First-principles data

## Sr2PtAg [R3m, no. 160]
HSE06 results
remark: doubtful
average Fermi velocity: 5.042 10⁵ m/s

## silica [P6322, no. 182], [1-100] axis strained uniaxially by -2%
Vashishta (force field) results
energy relative to the unstrained structure: 1.016 meV per atom
tension-positive uniaxial stress: -1.046 GPa

## MnFe2Al3 [P4/mmm]
r²SCAN results
remark: doubtful: it relaxed to a cell whose proportions differ from the given one's by over 8%
lowest optical phonon frequency at Γ (imaginary shown as negative): 130.5 cm⁻¹

## Cs2SrSnGeSe4 [Cm]
ωB97X results
computed band gap: 5.31 eV

## CrCu4 [I4/m, no. 87]
MACE-MPA-0 (machine-learned potential) results
GH: 37.42 GPa
Young's modulus E in the Hill approximation: 102.0 GPa
C11: 163.7 GPa
C12: 96.82 GPa
C13: 115.8 GPa
C33: 131.3 GPa

## Ba2LuRuO6 [P4/mmm, no. 123]
SevenNet-l3i5 (machine-learned potential) results
volume: 14.8 A^3/atom
observed: Ba2LuRuO6 (Fm-3m): volume = 14.15 Å³/atom (diffraction)

## TaWNb2Si4As4 [I4mm, no. 107], in the unit cell of TaWNb2Si4P4
r²SCAN results
computed band gap: 0.00 eV

## Fe9Al2In [P-3m1, no. 164]
HISS results
N(E) within ~0.4 eV of EF: 0.354 states/eV per atom
near-EF spin polarization: -39.37 %
maximum atom-resolved spin moment: 3.092 μ_B

## VPt3 [Pm-3m]
GGA-PBEsol results
volume: 14.5 A^3/atom
observed: volume = 14.49 Å³/atom (diffraction)

## InAlTeSe2 [Cm]
LDA results
computed direct gap Eg,dir: 0.255 eV

## TiMoAl6 [C2/m]
PET-OMat-S (machine-learned potential) results
remark: without LO-TO splitting
ω_max(Γ): 365 cm⁻¹

## MgFe2Pd9 [I4/mmm, no. 139]
WC results
magnetization M: 0.70 μB per atom

## Sr6In2O [Fm-3m, no. 225]
GGA-PBEsol results
B0: 29 GPa

## VS3 [P-1, no. 2], shear strain of +4.5% between the [100] and [010] directions
BEEF-vdW results
maximum atom-resolved spin moment: 1.021 μ_B

## Na2MgSnS4 [I-42m]
GGA-PBEsol results
mass per unit volume: 3.107 g cm⁻³
mean NN distance: 2.587 Å
unit-cell edge length a: 7.253 Å
unit cell dimension c: 6.445 Å
Sn-site bond length averaged over the 4 nearest neighbours: 2.409 Å

## C6H3I3 [P212121, no. 19], 4.5 GPa
rVV10 results
remark: without LO-TO splitting
ω_max(Γ): 3121 cm⁻¹

## AlYAu2 [Fm-3m]
GGA-PBEsol results
volume: 19.1 A^3/atom

## L12 Fe3Pt, -0.5% biaxial strain parallel to (111)
r²SCAN results
magnetization M: 2.33 μB per atom
observed: unstrained Fe3Pt (Cu3Au (L1_2) type, ordered, Pm-3m): saturation moment per atom = 2.2 μB (extrapolated to 0 K, magnetization)

## W2Mo2CrN5 [P3m1, no. 156], P3m1 ordered phase, 4% dissimilar pairs
GGA-PBEsol results
volume: 9.6 A^3/atom

## Ba2ScBiN6 [P4/mmm]
CHGNet 0.3.0 (machine-learned potential) results
volume: 16.6 A^3/atom

## ordered Ga0.625Al0.375Se0.625S0.375 [P3m1, no. 156], 4.5 GPa
HSE12 results
computed direct gap Eg,dir: 2.770 eV

## Ga5P3As2 [C2], -3% biaxial strain in the (010) plane, other dimensions held
rSCAN results
electron effective mass: 0.30 mₑ

## CrRu2Ir6 [C2/m], +1.6% biaxial strain in the (001) plane, other dimensions held
r2SCAN-L results
computed band gap: 0.00 eV

## Ti6Fe2Co3Ir [I4mm, no. 107], -3% biaxial strain parallel to (110)
GGA-PBEsol results
unit-cell edge length a: 4.200 Å
unit cell dimension c: 17.30 Å
mass per unit volume: 8.372 g cm⁻³
mean NN distance: 2.532 Å
shortest Ir nearest-neighbour distance: 2.579 Å
maximum first-shell Ir–neighbour separation r_max: 2.593 Å